At the HSE06@PBE level, monoclinic In3Ga2P3As2 (Cm) shows a theoretical electronic band gap of 0.90 eV. According to DFT (LDA), a monoclinic TiW6(110) slab (C2/m) (13.0 Å slab) has an E_vac − E_F of 4.35 eV. At the DFT-PBE level, a hexagonal PdAg3(11-20) slab (P-6m2) (8.5 Å slab) (remark: doubtful) shows a mean density of states in a window of roughly ±0.2 eV centred on E_F of 0.548 states/eV per atom. At the PET-OMAD-S (machine-learned potential) level, a wurtzite zinc sulphide(11-20) slab (P6_3mc) (3.8 Å slab) shows a surface energy σ of 0.40 J/m^2. According to DFT-PBEsol, a rock-salt indium nitride(001) slab (Fm-3m) (20.9 Å slab) has a mean density of states in a window of roughly ±0.2 eV centred on E_F of 0.048 states/eV per atom. At the WC level, a neutral missing Si atom in orthorhombic hafnium silicate (Cmmm) (periodic cell with 24 atoms) shows a total spin magnetic moment of the cell of 3.971 μB and a largest local magnetic moment (spin contribution) of 0.454 μB. At the hybrid DFT (HSE06) level, orthorhombic HfWO5 (Pmc2_1) shows a theoretical widest gap in the density of states around E_F of 3.679 eV and a theoretical occupied-unoccupied gap of 3.679 eV. At the DFT-PBEsol level, orthorhombic Y3ScIn2N6 (Pmmm) shows a harmonic mean of the directional hole effective masses of 0.259 mₑ, a Hill shear modulus of 115.7 GPa, a Young's modulus (Voigt–Reuss–Hill average) of 283.9 GPa, a maximum zone-centre phonon frequency ω_max of the modelled cell of 582.2 cm^-1, an energy relative to the composition-weighted average of Sc2InN3 and Y2InN3 in their Pmmm forms of 24.56 meV atom⁻¹ and a Poisson's ratio (Hill) of 0.227. According to HSE06@PBE, a monoclinic CaMgC2N4(010) slab (C2/m) (8.6 Å slab) has an ionization potential (IP) of 5.43 eV. At the LAK level, orthorhombic Ga2AlAsSb2 (Imm2) shows a harmonic mean of the directional hole effective masses of 0.140 mₑ. According to DFT (r2SCAN), O on the N site in layered hexagonal aluminum nitride (P6_3/mmc) (1 in every 24 substituted) has a substitution energy E_sub of 0.78 eV. At the DFT-PBEsol level, a tetragonal CoCu2(110) slab (I4/mmm) (8.7 Å slab) shows a mean density of states in a window of roughly ±0.2 eV centred on E_F of 0.883 states/eV per atom, a spin polarization around the Fermi energy of -70.51 % and a largest local magnetic moment (spin contribution) of 1.760 μB. At the DFT-PBE level, a monoclinic ordered In0.25Al0.75As(010) slab (Cm) (8.2 Å slab) shows an ionization potential (IP) of 5.17 eV. At the revTPSS level, a rhombohedral InAlPSb(11-20) slab (R3m) (4.3 Å slab) (remark: doubtful: it includes the strain energy of another functional's geometry) shows a surface energy σ of 0.46 J/m^2. At the DFT (LDA) level, hexagonal TiMoS2Se2 (P-6m2) shows a mean density of states in a window of roughly ±0.4 eV centred on E_F of 0.392 states/eV per atom. According to DFT-PBE, monoclinic GaAlO3 (Cm) (remark: doubtful: it includes the strain energy of another functional's geometry) has a ΔH_f of -2.33 eV per atom. At the RPBE level, an aluminum arsenide(110) slab (6.0 Å slab) shows an ionization potential (IP) of 5.27 eV. In experiments on AlAs (F-43m), the ionisation energy is 6 eV. At the DFT (r2SCAN) level, tetragonal La2Rh2Cd (P4/mbm) shows a mean density of states in a window of roughly ±0.2 eV centred on E_F of 0.661 states/eV per atom. According to DFT (r2SCAN), N on the O site (site 1 of 2) in monoclinic Y4AsO4Cl (P2/m) (N doping level: 12.5%) (remark: doubtful) has a total spin magnetic moment of the cell of 0.111 μB and a largest local magnetic moment (spin contribution) of 0.023 μB. According to DFT (LDA), a monoclinic Pt3Ge(010) slab (C2/m) (11.7 Å slab) has a mean density of states in a window of roughly ±0.2 eV centred on E_F of 0.608 states/eV per atom. At the PBEsol+D3(BJ) level, a sheet of Sn2GeSe6 (C2/m) (2 layers) shows a theoretical electronic band gap of 0.18 eV. According to DFT-PBEsol, NiZnSn2 (P-3m1) has a cell volume per atom of 18.7 Å³ per atom. At the DFT (r2SCAN) level, Sc on the Zr site (site 1 of 2) in trigonal ZrSiC2 (P3m1) (1 in every 8 substituted) shows a lattice constant a of 3.322 Å, a c of 11.12 Å, a mean dopant-site bond length (CN = 4) of 2.169 Å and a relative variation of the volume per atom of -0.519 %. At the DFT (r2SCAN) level, Zn on the B site in rhombohedral KBe2BO3F2 (R32) (1 in every 4 substituted) shows a theoretical widest gap in the density of states around E_F of 5.566 eV and a theoretical occupied-unoccupied gap of 0.642 eV. Experiment gives undoped KBe2BO3F2 (R32) an optical gap of 8.43 eV (UV absorption edge). According to PET-OMat-S (machine-learned potential), a monoclinic IrCoGe2(100) slab (P2_1) (4.7 Å slab) has a surface energy σ of 1.02 J/m^2. According to DFT-PBEsol, the (010) surface of GeSiO4 (P21/c) (6.5 Å film) has a mean NN distance of 1.759 Å, a film thickness (nucleus to nucleus) of 6.188 Å and a smallest interatomic separation of 1.705 Å. According to DFT-PBE, tetragonal KLaZrSnO6 (I4/mmm) (remark: doubtful) has a harmonic mean of the directional hole effective masses of 1.570 mₑ. At the PBE+D3(BJ) level, As substituting for Se in SbSeI (Pnma) (1 in 8) shows a substitution energy E_sub of 1.45 eV. According to PET-OMat-S (machine-learned potential), a neutral missing Sb atom (8-fold site) in tetragonal AgTa2Sb3 (P-4m2) (24-atom supercell, elemental reference states) has a formation energy E_f of 2.24 eV. According to HSE06@PBE, orthorhombic ordered Hf0.75Zr0.25O2 (Pmm2) has a theoretical widest gap in the density of states around E_F of 6.382 eV and a theoretical occupied-unoccupied gap of 6.382 eV. According to PBEsol+D3(BJ), BCT-zinc oxide has a cell volume per atom of 12.1 Å³ per atom. In the lab, ZnO (P63mc) shows a volume of 11.90 Å³/atom (293 K, diffraction). At the DFT-PBEsol level, the (110) surface of Pb4SnSe5 (I4/mmm) (9.1 Å film) shows an E_vac − E_CBM of 3.76 eV.